{"formula": "WMo3Se8", "sg": "No. 187", "xc": "rev-vdW-DF2", "unit-cell edge length a [Å]": 3.303, "c-axis lattice parameter [Å]": 26.08}
{"formula": "wurtzite AgBr", "observed": "AgBr (Fm-3m): density = 6.47 g/cm³ (single crystal, 293 K)", "xc": "DFT (PBEsol)", "unit-cell edge length a [Å]": 4.357, "c-axis lattice parameter [Å]": 7.031, "mass density [g cm⁻³]": 5.394, "average nearest-neighbor distance [Å]": 2.655, "min. internuclear distance [Å]": 2.655}
{"formula": "K3SbO4", "sg": "No. 13", "xc": "DFT (PBEsol)", "unit-cell edge length a [Å]": 6.531, "b lattice parameter [Å]": 7.349, "c-axis lattice parameter [Å]": 5.691, "mass density [g cm⁻³]": 3.884, "average nearest-neighbor distance [Å]": 2.230, "angle between the a and c axes of the conventional cell [°]": 108.5}
{"formula": "Li4Zn4As3P", "sg": "No. 215", "case": "Si_As, 1 out of 6", "xc": "DFT (PBE)", "unit-cell edge length a [Å]": 5.902, "average distance from the dopant site to its 8 nearest neighbors [Å]": 2.517, "relative change in mean atomic volume [%]": -0.675}
{"formula": "3C-GeC", "xc": "DFT (PBEsol)", "unit-cell edge length a [Å]": 4.564, "mass density [g cm⁻³]": 5.915, "average nearest-neighbor distance [Å]": 1.976, "Ge–neighbour distance averaged over the 4 closest atoms [Å]": 1.976}
{"formula": "InGa2P2As", "sg": "Imm2", "case": "Se substituting for As, 1 in 5", "xc": "DFT (PBEsol)", "unit-cell edge length a [Å]": 3.969, "b lattice parameter [Å]": 4.040, "c-axis lattice parameter [Å]": 17.09, "average distance from the dopant site to its 4 nearest neighbors [Å]": 2.615, "relative change in mean atomic volume [%]": 1.067}
{"formula": "2H-MoTe2", "observed": "a = 3.517 Å (trigonal prismatic coordination)", "xc": "rVV10", "unit-cell edge length a [Å]": 3.598, "c-axis lattice parameter [Å]": 14.24}
{"formula": "Ti9WGe6", "sg": "No. 38", "case": "Sb_Ge (site 2 of 4), 1 out of 12", "xc": "DFT (PBE)", "unit-cell edge length a [Å]": 5.202, "b lattice parameter [Å]": 12.98, "c-axis lattice parameter [Å]": 7.721, "average distance from the dopant site to its 11 nearest neighbors [Å]": 2.824, "relative change in mean atomic volume [%]": 1.449}
{"formula": "Ga3Al3N5As", "sg": "No. 8", "case": "Zn_Ga (site 3 of 3), with 16.7% zinc", "xc": "DFT (PBE)", "unit-cell edge length a [Å]": 12.42, "b lattice parameter [Å]": 3.223, "c-axis lattice parameter [Å]": 7.947, "average distance from the dopant site to its 4 nearest neighbors [Å]": 2.056, "relative change in mean atomic volume [%]": -0.541}
{"formula": "CdZnPF", "sg": "P-6m2", "case": "Ge substituting for P, 1 in 8", "xc": "DFT-LDA", "unit-cell edge length a [Å]": 4.046, "c-axis lattice parameter [Å]": 5.048, "average distance from the dopant site to its 5 nearest neighbors [Å]": 2.462, "relative change in mean atomic volume [%]": 1.064}
{"formula": "VNbC2", "sg": "No. 187", "xc": "DFT (PBEsol)", "unit-cell edge length a [Å]": 2.933, "c-axis lattice parameter [Å]": 5.491}
{"formula": "LaPt2GeSi", "sg": "Pmm2", "xc": "DFT (PBEsol)", "unit-cell edge length a [Å]": 4.323, "b lattice parameter [Å]": 4.326, "c-axis lattice parameter [Å]": 9.873, "mass density [g cm⁻³]": 11.33, "average nearest-neighbor distance [Å]": 2.617, "min. internuclear distance [Å]": 2.428}
{"formula": "ScGaAlN3", "sg": "No. 156", "xc": "DFT (PBE)", "unit-cell edge length a [Å]": 3.050, "c-axis lattice parameter [Å]": 7.387, "mass density [g cm⁻³]": 5.127, "average nearest-neighbor distance [Å]": 2.125, "min. internuclear distance [Å]": 2.096}
{"formula": "CuAl2-type CrSb2", "observed": "CrSb2 (loellingite, Pnnm): density = 7.25 g/cm³ (80 K)", "xc": "DFT (PBE)", "unit-cell edge length a [Å]": 6.535, "c-axis lattice parameter [Å]": 5.761, "mass density [g cm⁻³]": 7.978, "average nearest-neighbor distance [Å]": 2.849, "min. internuclear distance [Å]": 2.849}
{"formula": "GaAlO3", "sg": "No. 8", "xc": "DFT (PBEsol)", "unit-cell edge length a [Å]": 12.05, "b lattice parameter [Å]": 2.978, "c-axis lattice parameter [Å]": 5.715, "angle between the a and c axes of the conventional cell [°]": 103.8}
{"formula": "In6AlP2As5", "sg": "No. 8", "xc": "DFT (PBEsol)", "unit-cell edge length a [Å]": 18.37, "b lattice parameter [Å]": 4.223, "c-axis lattice parameter [Å]": 10.34, "angle between the a and c axes of the conventional cell [°]": 111.9}
{"formula": "rhombohedral BaTiO3", "case": "La_Ba, -1.6% (0001) epitaxial strain, dopant fraction 1/7", "xc": "DFT (PBE)", "unit-cell edge length a [Å]": 5.647, "c-axis lattice parameter [Å]": 6.992, "average distance from the dopant site to its 12 nearest neighbors [Å]": 2.758, "relative change in mean atomic volume [%]": -1.960}
{"formula": "Au2In3Sn", "sg": "No. 160", "xc": "DFT (PBEsol)", "unit-cell edge length a [Å]": 4.639, "c-axis lattice parameter [Å]": 22.85}
{"formula": "kesterite-type Cu2ZnSnS4", "case": "Cl_S, with 12.5% chlorine", "xc": "DFT (PBEsol)", "unit-cell edge length a [Å]": 5.423, "c-axis lattice parameter [Å]": 10.93, "average distance from the dopant site to its 4 nearest neighbors [Å]": 2.590, "relative change in mean atomic volume [%]": 3.040}
{"formula": "Mg2STe", "sg": "No. 156", "xc": "r2SCAN meta-GGA", "unit-cell edge length a [Å]": 4.291, "c-axis lattice parameter [Å]": 6.982, "mass density [g cm⁻³]": 3.106, "average nearest-neighbor distance [Å]": 2.540, "Mg–neighbour distance averaged over the 4 closest atoms [Å]": 2.633}
{"formula": "Na2SiO3", "sg": "Cmc21", "case": "N substituting for O (4-fold site), 1 in 18", "xc": "DFT-LDA", "unit-cell edge length a [Å]": 10.38, "b lattice parameter [Å]": 5.999, "c-axis lattice parameter [Å]": 4.784, "average distance from the dopant site to its 2 nearest neighbors [Å]": 1.709, "relative change in mean atomic volume [%]": 0.882}
{"formula": "Ca2NH", "sg": "No. 164", "xc": "DFT (PBE)", "unit-cell edge length a [Å]": 3.506, "c-axis lattice parameter [Å]": 6.167, "mass density [g cm⁻³]": 2.407, "average nearest-neighbor distance [Å]": 2.474, "min. internuclear distance [Å]": 2.395}
{"formula": "Ce2BiO2", "sg": "I4/mmm", "observed": "a = 4.037, c = 13.746 Å (ThCr2Si2-type, powder, diffraction)", "xc": "DFT (PBEsol)", "unit-cell edge length a [Å]": 3.974, "c-axis lattice parameter [Å]": 12.77, "mass density [g cm⁻³]": 8.585, "average nearest-neighbor distance [Å]": 2.542, "min. internuclear distance [Å]": 2.315}
{"formula": "TiSiC2", "sg": "No. 160", "case": "P_C (next to 3 Si and 1 Ti), with 12.5% phosphorus", "xc": "r2SCAN meta-GGA", "unit-cell edge length a [Å]": 3.255, "c-axis lattice parameter [Å]": 16.47, "average distance from the dopant site to its 4 nearest neighbors [Å]": 2.235, "relative change in mean atomic volume [%]": 7.410}